Compound, Symmetry, System, experiment, Theory, Remark, Result
ordered Sb₂Se₁.₅Te₁.₅, -, "substitutional Cl impurity at the Te site (site 3 of 3) in a sheet, 1 out of 6", -, PBEsol+D3, doubtful: it includes the strain energy of another functional's geometry, substitution energy -0.35 eV
δ-TiH2, Fm-3m, "(110) surface, 7.7 Å film", -, DFT-r2SCAN, -, workfunction 3.11 eV
tetragonal SrCa₂F₆ (strontium calcium fluoride), "I4/mmm, #139", "neutral Sr vacancy, 36-atom supercell", -, HSE06+D3(BJ)-ATM, -, theoretical widest DOS gap near the Fermi level EF 8.219 eV; theoretical gap between the highest occupied and lowest unoccupied levels 0.448 eV; total spin moment per cell 2 μ_B; highest spin magnetic moment among all atomic sites 0.236 μ_B
orthorhombic MoVS₄ (molybdenum vanadium sulfide), "Pmma, #51", "2D sheet, 3 ML", -, PBE+D3(BJ), -, workfunction 5.98 eV
orthorhombic TiSnS₄ (titanium tin sulfide), "Imma, #74", -, -, DFT (LDA), -, GH 26.42 GPa; Young's modulus (Voigt–Reuss–Hill average) 66.54 GPa; Poisson's ratio (Hill) 0.259; longitudinal wave velocity of the polycrystalline aggregate 4.538 km s⁻¹; polycrystalline shear wave velocity 2.587 km s⁻¹; θD from elastic constants 311.9 K
trigonal Mo₃CrN₄ (molybdenum chromium nitride), "P3̄m1, #164", "(101̄0) face, 12.3 Å thick film", -, DFT (LDA), doubtful, workfunction 5.34 eV
orthorhombic PbSnO₂ (lead tin oxide), "Imma, #74", "(110) face, 7.9 Å thick film", -, DFT (LDA), -, conduction band minimum below the vacuum level 3.56 eV
In5P2AsSb2, R3m, -, -, MACE-MPA-0+D3(BJ) (machine-learned potential), -, GH 18.17 GPa; Young's modulus (Voigt–Reuss–Hill average) 48.95 GPa; stiffness matrix element C11 85.00 GPa; stiffness matrix element C12 41.15 GPa; stiffness matrix element C13 35.15 GPa; stiffness matrix element C33 86.83 GPa
GaP (gallium phosphide), -, "(110) face, 9.6 Å thick film", "ionisation energy 5.98 eV (single crystal, (110) face, 1x1 surface)", HSE06@PBE, -, ionization potential 5.75 eV
monoclinic intermetallic Fe₃Co₄Ni₅, "Pm, #6", "substitutional Au impurity at the Ni site (site 5 of 5), dopant: Au, 20%", -, DFT-PBEsol, -, electronic density of states near the Fermi level (within about 0.4 eV) 0.853 states/eV per atom; DOS spin polarization near EF -52.80 %; total spin moment per cell 16.86 μ_B; highest spin magnetic moment among all atomic sites 2.750 μ_B
trigonal Fe₃SSe₂, "P3m1, #156", "2D sheet, layer count 1", -, PBE+D3(BJ), -, ⟨dNN⟩ 2.253 Å; thickness between the outermost atoms 6.221 Å; a-axis length 3.660 Å
HfTiN, Cmmm, "(100) surface, 10.4 Å film", -, MACE-MPA-0 (machine-learned potential), -, surface energy γ 1.91 J/m^2
hexagonal intermetallic Ag₃In, "P6̄m2, #187", "(112̄0) face, 4.6 Å thick film", -, DFT-PBE, -, workfunction 4.31 eV
GaAs (gallium arsenide), -, -, volume 22.59 Å³/atom (diffraction), PET-OMAD-S (machine-learned potential), -, volume per atom 22.7 Å3/atom
NbWMo, Fmm2, "(010) surface, 4.5 Å film", -, DFT-PBEsol, -, ⟨dNN⟩ 2.598 Å; separation of the film's two opposite outermost atomic planes 2.320 Å; minimum distance between any two atoms 2.526 Å
CuSe2, Pnnm, "(100) surface, 12.7 Å film", -, PET-MAD-S 1.6 (machine-learned potential), -, surface energy γ 0.42 J/m^2
monoclinic ordered Sr₀.₅Ca₀.₅HfO₂F₂, "Pm, #6", -, -, HSE06@PBE, -, theoretical VBM–CBM gap 6.39 eV
NiSi (nickel silicide), -, "(001) slab, approx. thickness 11 Å, Co instead of the outermost Ni", -, DFT-PBEsol, -, ⟨dNN⟩ 2.246 Å; thickness between the outermost atoms 9.305 Å; nearest-neighbor distance between a substituted site and the rest of the film 2.213 Å
Co, Fm-3m, "(001) surface, 8.8 Å film", "Co (fcc, Fm-3m): work function 5 eV", DFT-PBE, -, workfunction 4.61 eV
CuPt-ordered In₀.₅Ga₀.₅P, -, "substitutional Si impurity at the P site (next to 3 Ga and 1 In), +1.5% biaxial strain in the (0001) plane (cubic {111}), 1 in 14 substituted", "undoped In0.5Ga0.5P (CuPt-ordered, R3m): band gap 1.85 eV (298 K, ordered alloy, smallest gap observed)", DFT-PBEsol, -, theoretical widest DOS gap near the Fermi level EF 0.561 eV; theoretical gap between the highest occupied and lowest unoccupied levels 0.000 eV
ZnSe (zinc selenide), -, "(110) face, 8.0 Å thick film", "bulk ZnSe (cubic, F-43m): band gap 2.8 eV", HSE06@PBE, -, theoretical Eg^dir 2.870 eV
rhombohedral ordered CdInAl₀.₅Ga₀.₅O₄, "R3m, #160", -, -, DFT-PBEsol, -, volume per atom 12.5 Å3/atom
hexagonal KBa₃Ru₂O₉ (potassium barium ruthenium oxide), "P6₃/mmc, #194", -, -, HSE03, -, theoretical widest DOS gap near the Fermi level EF 1.605 eV; theoretical gap between the highest occupied and lowest unoccupied levels 0.000 eV; highest spin magnetic moment among all atomic sites 1.232 μ_B
tetragonal LiCuO (lithium copper oxide), "I4/mmm, #139", -, volume 11.50 Å³/atom (diffraction), DFT-PBE, -, volume per atom 11.7 Å3/atom
monoclinic ordered AlP₀.₅As₀.₂₅Sb₀.₂₅, "Cm, #8", "(010) face, 4.1 Å thick film", -, DFT-PBE, -, conduction band minimum below the vacuum level 3.70 eV
hexagonal SiC, "P6̄m2, #187", "(112̄0) face, 7.7 Å thick film", SiC (phase not stated): mean surface energy 2.8 J/m² (ceramic), DFT-PBE, -, surface energy γ 1.74 J/m^2
monoclinic WMoReS₆ (tungsten molybdenum rhenium sulfide), "Cm, #8", -, -, r²SCAN+D3(BJ), -, electronic density of states near the Fermi level (within about 0.2 eV) 0.409 states/eV per atom
Lu4IrCuZn2, R-3m, -, -, DFT-PBEsol, -, E_f -0.49 eV/atom
Ga2Al3As4Sb, R3m, "(11-20) surface, 8.2 Å film", -, DFT-PBEsol, -, ⟨dNN⟩ 2.461 Å; separation of the film's two opposite outermost atomic planes 7.273 Å; minimum distance between any two atoms 2.431 Å
orthorhombic PtPdGe₂ (platinum palladium germanide), "Pmc2₁, #26", "(010) face, 18.4 Å thick film", -, DFT-PBEsol, -, ⟨dNN⟩ 2.470 Å; separation of the film's two opposite outermost atomic planes 17.12 Å; minimum distance between any two atoms 2.431 Å
Al3PAs2, P3m1, "neutral P-on-Al antisite (next to 1 As and 3 P), under +1.2% of biaxial strain in the (0001) plane ({111} on the underlying cubic axes), 24-atom cell, from the pure elements", -, LAK, doubtful: it includes the strain energy of another functional's geometry, E_f 3.46 eV
Ga5AlAs6, Pm, "Hg substituting for Ga (site 4 of 5), 1 in 10", -, DFT (LDA), -, theoretical gap between the highest occupied and lowest unoccupied levels 0.000 eV